compound & symmetry & case & method & remark & result & measured \\
\hline
LiGdP4O12 & C2/c & - & r²SCAN & the magnetic order is undecided & net moment 0.4 μB/atom & - \\
VMo2O6 & Pmn21 & - & r²SCAN+U & - & density 5.69 g/cm³; states at Fermi level 0.037 per eV per atom & - \\
Y2Ni9Ga & Cmmm & - & r²SCAN & - & bulk modulus 160 GPa & - \\
zircon-type ScPO4 & I41/amd & interstitial Li & the study of a defect (r²SCAN, against HSE06's band edges, with one trapped carrier's self-interaction removed) & - & defect's formation energy in mid-gap, under the growth that favours it 0.64 eV; interstitial's formation energy in mid-gap, from its element -1.28 eV & - \\
BaAg2SnS4 & I222 & - & r²SCAN & - & volume 25 Å³/atom & volume = 24.78 Å³/atom (diffraction) \\
(001) MgAu2O4 surface & I41/amd & - & r²SCAN+U+rVV10 & - & surface energy 0.7 J/m2 & - \\
Pr2GeP & Cmcm & - & HSE06 & - & energy of formation -1.4 eV/atom & - \\
NiIr2 & Immm & N interstitial (N_{i}) & r²SCAN & - & binding energy of one added N atom -2.18 eV; volume that one added N atom takes up 9.8 Å³; change of the cell's net moment with one N atom added 0.12 μB & - \\